First-principles data

compound & space group & system & experiment & theory & result \\
\hline
WMo3SeTe7 & P3m1 & - & - & r²SCAN+rVV10 & a-axis lattice constant 3.508 Å; lattice parameter c 28.14 Å \\
2H-gallium(III) phosphide & - & - & GaP (P63mc): a = 3.839, c = 6.34 Å (nanostructure, powder X-ray diffraction); GaP (cubic, F-43m): density 4.138 g/cm³ (300 K) & DFT (PBEsol) & a-axis lattice constant 3.831 Å; lattice parameter c 6.316 Å; mass density 4.165 g/cm³; ⟨d$_{NN}$⟩ 2.351 Å; shortest interatomic contact 2.351 Å \\
Sr$_{2}$ZrTiO$_{6}$ & I4/m & - & - & DFT (PBEsol) & a-axis lattice constant 5.611 Å; lattice parameter c 8.079 Å; mass density 5.356 g/cm³; ⟨d$_{NN}$⟩ 2.097 Å; shortest interatomic contact 1.959 Å \\
β-NbNO & - & P-on-O substitution, 25% P-doped & - & DFT (PBEsol) & a-axis lattice constant 5.196 Å; lattice constant b 5.117 Å; lattice parameter c 5.455 Å; average bond length at the dopant site (3 nearest neighbors) 2.268 Å; lattice volume change on a per-atom basis 12.36 % \\